In the lab, Cu3SbSe3 (Pnma) shows a band gap of 0.95 eV (powder, 295 K, optical absorption edge). At the r²SCANh level, bytízite (Cu₃SbSe₃) (based on the r2SCAN crystal structure) shows a calculated E_gap of 1.26 eV. According to r²SCAN+rVV10, P₂S₈Zn₃ (P4̄n2, no. 118) has a heat of formation of -0.58 eV/atom.